DFT results

Yb3Co (space group Pnma); r2SCAN; V/N: 25.0 Å^3/atom
trigonal U2PN2 (space group P-3m1); PBEsol; V/N: 15.5 Å^3/atom
tetragonal ScTiVIr2 (space group I-4m2); LDA; V/N: 17.0 Å^3/atom
tetragonal TiMnO4 (space group I-4m2); r2SCAN; V/N: 10.9 Å^3/atom
hexagonal Y3Rh2Zn3 (space group P-62m); r2SCAN; V/N: 20.4 Å^3/atom
tetragonal TiSiSb (space group P4/nmm); r2SCAN+D3(BJ)-ATM; V/N: 17.7 Å^3/atom
rhombohedral ordered In0.5Al0.5Sb (space group R3m); PET-OMat-S+D3(BJ) (machine-learned potential); V/N: 32.0 Å^3/atom
orthorhombic EuZnIn (space group Imm2); HSE06; V/N: 26.4 Å^3/atom
rhombohedral In5Bi (space group R32); PET-MAD-S 1.6 (machine-learned potential); V/N: 27.4 Å^3/atom
trigonal Tl7InTe4 (space group P3m1); r2SCAN; V/N: 35.7 Å^3/atom
orthorhombic Rh12TiAl3 (space group Fmm2); PBEsol; V/N: 13.7 Å^3/atom
monoclinic Sr3PbGe2Se8 (space group C2); PET-OMAD-S (machine-learned potential); V/N: 27.9 Å^3/atom
cubic Ba3RaF8 (space group Pm-3m); HSE06; V/N: 20.4 Å^3/atom
cubic antiperovskite Ca3GeO (space group Pm-3m); HSE06; V/N: 21.1 Å^3/atom [measured: volume 21.14 Å³/atom (diffraction)]
monoclinic SrRuPb2O6 (space group P21/c); PBEsol; V/N: 14.4 Å^3/atom
monoclinic Pt5Cu (space group C2/m); r2SCAN; V/N: 14.7 Å^3/atom
rhombohedral CaSnO3 (space group R-3); PBEsol; V/N: 13.3 Å^3/atom [measured: volume 13.29 Å³/atom (diffraction)]
tetragonal Ca4SnO5 (space group I4); PBEsol; V/N: 14.2 Å^3/atom
tetragonal CsRbH2Cl4 (space group I422); PET-MAD-S 1.6 (machine-learned potential); V/N: 28.3 Å^3/atom
Zn2TeSe (space group P4mm); r2SCAN+rVV10; V/N: 24.8 Å^3/atom
hexagonal Zr6AlGaP (space group P-6); HISS; V/N: 20.1 Å^3/atom
CdGeO3 (space group R-3c); PBEsol; V/N: 10.4 Å^3/atom [measured: CdGeO3 (C2/c): volume 13.41 Å³/atom (diffraction)]
TaAs (space group P63/mmc); r2SCAN+D3(BJ)-ATM; V/N: 17.1 Å^3/atom
monoclinic Y2RhSn (space group P21/m); r2SCAN; V/N: 24.9 Å^3/atom
orthorhombic CaIrRu (space group Imma); HSE06; V/N: 17.5 Å^3/atom
monoclinic In5GaSb6 (space group C2); r2SCAN+D4; V/N: 33.7 Å^3/atom
rhombohedral Ru2PtNi (space group R3m); r2SCAN; V/N: 13.4 Å^3/atom
tetragonal TiCrAl6 (space group P4/mmm); MACE-MPA-0 (machine-learned potential); V/N: 15.0 Å^3/atom
monoclinic NbWTi4Si2C8 (space group Pm); HSE06; V/N: 12.3 Å^3/atom
cubic Li2S; PBEsol; V/N: 15.1 Å^3/atom [measured: volume 15.62 Å³/atom (diffraction)]
monoclinic Cd2Ge2PSb3 (space group C2); r2SCAN; V/N: 29.0 Å^3/atom
trigonal Ca2MgHf9N3 (space group P-3m1); SevenNet-0 (machine-learned potential); V/N: 19.2 Å^3/atom